Calculated properties

In2CH2 (#119), at the lattice parameters of Y2CH2 / WC / calculated direct band gap: 0.877 eV
GeSc2Te4, sheet, +2.4% uniaxial strain along a shortest lattice vector / HSE06 / calculated direct band gap: 1.607 eV
GeMg3O4 (#8), biaxial ε∥ = +3%, (010) plane / rev-vdW-DF2 / calculated direct band gap: 2.374 eV
NbO4Sc (#65), +3.6% shear, axes [100] and [001] / HSEsol / calculated direct band gap: 3.583 eV; vs experiment: unstrained NbO4Sc (monoclinic wolframite-type, P2/c): band gap 4.8 eV (powder, UV-vis diffuse reflectance)
HfLi2MoO6 (#146) / HSE06 / calculated direct band gap: 4.595 eV
Cs2S2Zn (#72), biaxial ε∥ = +1.5%, (001) plane / HSE06@PBE / calculated direct band gap: 4.135 eV
Cl2OSr2 (#65), at the lattice parameters of Sr2OBr2 / PBE / calculated direct band gap: 3.590 eV
O6Pb2SnTi (#87) / LDA+U / calculated direct band gap: 2.295 eV
quartz (O2Si) (#154), biaxial ε∥ = -1.2%, (0001) plane / HSE06@PBE / calculated direct band gap: 8.019 eV; vs experiment: unstrained O2Si (P42/mnm): optical gap 8.75 eV (single crystal, 290 K, optical absorption threshold)
AlGa2N3 (#164), external pressure of 8 GPa / PW91 / calculated direct band gap: 2.915 eV; vs experiment: AlGa2N3 (alloy, P63mc): band gap 4.09 eV (film, photoluminescence peak)
BiGe2LiO6 (#123), external pressure of 12 GPa / LDA / calculated direct band gap: 2.264 eV
Ge8SSe3Te4 (Pm), +1.6% uniaxial strain along [010] / HSE06@PBE / calculated direct band gap: 0.746 eV
ordered Mg0.5Zn0.5Se (#160), external pressure of 6 GPa / HSE06@PBE / calculated direct band gap: 3.032 eV
O3SnZn (#13), biaxial ε∥ = -2%, (001) plane / HSEsol / calculated direct band gap: 0.907 eV; vs experiment: unstrained O3SnZn (R-3): band gap 3.7 eV (powder, optical absorption)
ordered GaP0.5As0.5 (#31), biaxial ε∥ = -1%, (001) plane / GW (G₀W₀@PBE) / calculated direct band gap: 1.871 eV; vs experiment: GaP0.5As0.5 (alloy, F-43m): smallest direct gap 2.04 eV (polycrystal, 1e+17 carriers per cm³, 300 K, electroreflectance)
tetragonal PbTiO3 (P4mm) / LDA (VWN) / calculated direct band gap: 2.796 eV
cubic KNbO3, +2.25% (001) biaxial strain, out-of-plane dimension fixed / GW (G₀W₀@PBEsol) / calculated direct band gap: 3.121 eV
CaO6SnZr2 (#123), at the lattice parameters of PbSnZr2O6 / PBE / calculated direct band gap: 2.598 eV
AlN3Y2 (#71) / HSE06 / calculated direct band gap: 2.279 eV
ClCsO3 (#62), biaxial ε∥ = +3.6%, (001) plane / LDA / calculated direct band gap: 5.545 eV
BiSbTe2 (#156), biaxial ε∥ = -1.2%, (0001) plane / PBE0@PBE (remark: doubtful: the step to a band edge, which was taken from another method's bands, may not hold here) / calculated direct band gap: 0.503 eV
NaLaSn2O6 (P4/mmm) / HSE06 / calculated direct band gap: 3.897 eV
C4CdN4S4Zn (#82), biaxial ε∥ = +2.4%, (001) plane / HSE06@PBE / calculated direct band gap: 4.973 eV
Bi4GeTe7 (#164), external pressure of 6 GPa / HSE06@PBE (remark: doubtful: the step to a band edge, which was taken from another method's bands, may not hold here) / calculated direct band gap: 0.473 eV; vs experiment: Bi4GeTe7 (P-3m1) at ambient pressure: band gap 0.22 eV (0 K, intrinsic conductivity against temperature)